Calculated properties

With DFT (PBEsol), we obtain for HfSiC2 [R3m] (remark: without LO-TO splitting) a highest zone-center phonon frequency of 780 cm-1.

Calculations on AlBLi2Se4 [I-4, #82] with DFT (r2SCAN) (remark: without LO-TO splitting) yield a highest zone-center phonon frequency of 556 cm-1.

Calculations on Ba3Lu2O7 [I4/mmm] (+1% biaxial strain in the (110) plane) with MACE-MPA-0 (machine-learned potential) (remark: without LO-TO splitting) yield a highest zone-center phonon frequency of 510 cm-1.

With DFT (PBEsol), we obtain for theta-Al2O3 [C2/m] (+2% biaxial strain in the (001) plane, other dimensions held) (remark: without LO-TO splitting) a highest zone-center phonon frequency of 791 cm-1. Experiment gives unstrained Al2O3 (corundum, R-3c) a highest zone-centre phonon of 751 cm⁻¹ (ceramic, Raman backscattering).

With DFT (PBEsol), we obtain for Ag2BeGeSeTe3 [P1, #1] (remark: without LO-TO splitting) a highest zone-center phonon frequency of 474 cm-1.

With DFT (r2SCAN), we obtain for LiSScTe [R-3m, #166] (remark: without LO-TO splitting) a highest zone-center phonon frequency of 336 cm-1.

Calculations on AuK3O2 [Ibam, #72] (at the lattice parameters of K3AgO2) with DFT (PBEsol) (remark: without LO-TO splitting) yield a highest zone-center phonon frequency of 489 cm-1.

Calculations on ordered RbLiMg0.5Zn0.5Se2 [C222, #21] with DFT (r2SCAN) (remark: without LO-TO splitting) yield a highest zone-center phonon frequency of 424 cm-1.

With r2SCAN+D3(BJ), we obtain for AlLaLi2O4 [I-42m, #121] (remark: without LO-TO splitting) a highest zone-center phonon frequency of 706 cm-1.

With r2SCAN+rVV10, we obtain for ordered TiS0.75Se0.75Te0.5 [P3m1, #156] (remark: without LO-TO splitting) a highest zone-center phonon frequency of 359 cm-1.

Calculations on BiIn2S6Sb [Pmn21, #31] ((100) in-plane biaxial strain of +1.5%, no out-of-plane cell relaxation) with DFT (r2SCAN) (remark: without LO-TO splitting) yield a highest zone-center phonon frequency of 326 cm-1.

Calculations on ordered Sn0.2Si0.3Ge0.5 [R3m, #160] with DFT (PBEsol) (remark: without LO-TO splitting) yield a highest zone-center phonon frequency of 383 cm-1.

With hybrid DFT (HSE06), we obtain for iron monoaluminide (FeAl) [Imma, #74] (remark: doubtful: it relaxed to a cell whose proportions differ from the given one's by over 8%; without LO-TO splitting) a highest zone-center phonon frequency of 367 cm-1.

Calculations on Al2CO [P-4m2] with DFT (PBEsol) (remark: without LO-TO splitting) yield a highest zone-center phonon frequency of 797 cm-1.

Calculations on scandium disilicide (ScSi2) [Cmcm, #63] with DFT (PBEsol) (remark: without LO-TO splitting) yield a highest zone-center phonon frequency of 434 cm-1.

Calculations on SnTe4Zn3 [I-42m, #121] with DFT (LDA) (remark: without LO-TO splitting) yield a highest zone-center phonon frequency of 194 cm-1.